## LuIrAl [P-62m], -2.4% biaxial strain in the (0001) plane
PET-OMAD-S (machine-learned potential) results
mean atomic volume: 17.6 Å3/atom

## Ti₉Al₃C₂N [P-3m1]
MACE-MPA-0 (machine-learned potential) results
mean atomic volume: 14.3 Å3/atom

## Sc₆CoNi [Pmmm]
PET-OMat-S (machine-learned potential) results
mean atomic volume: 20.3 Å3/atom

## InMnVF₆ [P312], uniaxially strained by -2.4% along [11-20]
r2SCAN results
mean atomic volume: 16.6 Å3/atom

## cubic Na₃SbSe₄
PBEsol results
mean atomic volume: 25.3 Å3/atom
experiment: volume 26.38 Å³/atom (diffraction)

## SmAuO3 [Pm-3m]
PBEsol results
mean atomic volume: 13.3 Å3/atom

## RbIrS₂ [P-3m1]
HSE06 results
mean atomic volume: 21.3 Å3/atom

## Ni₂B [I4/mcm], uniaxially strained by -0.5% along [001]
PET-OMAD-S (machine-learned potential) results
mean atomic volume: 8.5 Å3/atom
experiment: unstrained Ni2B (I4/mcm): volume 8.82 Å³/atom (diffraction)